Simulation summary

When As$_3$B$_4$P (P-43m) is calculated with hybrid DFT (HSE06), the mass per unit volume is 4.763 g/cm3, the average distance from each atom to its closest neighbor is 2.012 Å, the a is 4.706 Å, the P–neighbour distance averaged over the 4 closest atoms is 1.985 Å and the As–neighbour distance averaged over the 4 closest atoms is 2.056 Å.
We ran DFT (r2SCAN) on a slab cut parallel to the (010) plane of MgO$_4$Os (~13 Å thick ({110} of the parent tetragonal lattice), outermost O replaced by Se) and found that its near-Fermi-level density of states (DOS, window half-width ≈ 0.2 eV) is 0.231 states/eV per atom and its DOS spin polarization near E$_F$ is 50.22 %.
We ran r2SCAN-L on CaPt2GaSi (Cmme) and found that its near-Fermi-level density of states (DOS, window half-width ≈ 0.4 eV) is 0.523 states/eV per atom.
When V$_\text{Al}^{×}$ in a sheet of AlClS (36-site supercell) is calculated with hybrid DFT (HSE06) (remark: doubtful), the electron affinity is 6.7 eV.
We ran DFT-PBEsol on AlAs$_3$BGa (Imm2) (remark: without LO-TO splitting) and found that its ω$_{max}$(Γ) is 581 cm⁻¹.
We ran DFT (r2SCAN) on a (001)-oriented GePdZr surface (Pnma) (t$_{film}$ = 15.4 Å) and found that its E$_{vac}$ − E$_F$ is 3.5 eV.
When a (100)-oriented Co$_2$CrFe surface (I-4m2) (t$_{film}$ = 5.2 Å) is calculated with DFT (r2SCAN) (remark: doubtful), the E$_{vac}$ − E$_F$ is 4.4 eV.
When Br$_4$Cl$_4$HfZr (P2) is calculated with BEEF-vdW, the ΔH$_f$ is -1.8 eV/atom.
We ran GAM on In$_2$Sn$_5$ (Immm) and found that its near-Fermi-level density of states (DOS, window half-width ≈ 0.2 eV) is 0.491 states/eV per atom.
When TiW$_3$ (Fm-3m) is calculated with mBEEF, the calculated energy band gap is 0.0 eV.
When Li$_\text{Co}$ in AlCoMn$_2$ (F-43m) (substitution level 1/8) is calculated with DFT-PBEsol (remark: doubtful), the substitution energy is 1.0 eV.
We ran rVV10 on In$_\text{Hg}$ (4-fold site) in Br$_3$Hg$_2$Te (P2$_1$/c) (12.5% In doping) and found that its calculated largest E$_g$ near the Fermi energy is 1.123 eV and its calculated highest occupied to lowest unoccupied eigenvalue gap is 0.000 eV. When undoped Br3Hg2Te (P21/c) is measured, the band gap is 2.03 eV (optical absorption edge).
We ran DFT (r2SCAN) on Si substituting for Al (14-fold site) in NpFe4Al8 (I4/mmm) (12.5% Si) and found that its near-Fermi-level density of states (DOS, window half-width ≈ 0.4 eV) is 0.540 states/eV per atom, its DOS spin polarization near E$_F$ is -14.21 %, its total spin magnetic moment of the cell is 9.647 Bohr magnetons and its maximum local spin moment is 3.334 Bohr magnetons.
We ran DFT (LDA) on In$_\text{Ga}$ in AgCd$_2$GaTe$_4$ (I-42m) (substitution level 1/4) and found that its calculated largest E$_g$ near the Fermi energy is 0.279 eV and its calculated highest occupied to lowest unoccupied eigenvalue gap is 0.279 eV.
When Mg$_4$NiRh (P4/mmm) is calculated with DFT (r2SCAN), the a is 3.136 Å, the c is 10.20 Å, the mass per unit volume is 4.287 g/cm3, the average distance from each atom to its closest neighbor is 2.649 Å and the minimum interatomic distance is 2.645 Å.
We ran hybrid DFT (HSE06) on HfN$_2$U (P4/mmm) and found that its calculated energy band gap is 0.0 eV.
We ran hybrid DFT (HSE06) on a (010)-oriented CdCuGaS$_3$ surface (Cm) (t$_{film}$ = 5.7 Å) and found that its calculated direct band gap is 2.327 eV.
We ran DFT (r2SCAN) on Hg$_\text{Ag}$ in Ag$_2$Mg$_4$Pd (R-3m) (substitution level 1/8) and found that its near-Fermi-level density of states (DOS, window half-width ≈ 0.4 eV) is 0.302 states/eV per atom.
When Br$_4$Mo (C2/m) is calculated with hybrid DFT (HSE06), the net magnetic moment μ is 0.2 Bohr magnetons per atom.
We ran hybrid DFT (HSE06) on a (010)-oriented NbO$_4$Y surface (P2/c) (t$_{film}$ = 10.8 Å) and found that its electron affinity is 3.4 eV.
We ran MACE-MPA-0 (machine-learned potential) on a neutral Cu interstitial in Ge5Si2C (Cmm2) (32-atom cell, from the pure elements) and found that its E$_{form}$ is 0.5 eV.
We ran DFT-PBEsol on Ce$_3$Sb$_5$Ti (P6$_3$/mcm) and found that its a is 9.191 Å and its c is 6.138 Å. Experiment gives Ce3Sb5Ti (P63/mcm) a = 9.425 Å (295 K, powder X-ray diffraction).
We ran DFT (r2SCAN) on F$_\text{O}$ in CdNa$_2$O$_4$Ti (I-4) (substitution level 1/16) and found that its calculated largest E$_g$ near the Fermi energy is 2.972 eV and its calculated highest occupied to lowest unoccupied eigenvalue gap is 0.000 eV.
We ran DFT (r2SCAN) on Bi$_2$CSc$_2$Ti$_2$ (I4/mmm) and found that its ΔH$_f$ is -0.7 eV/atom.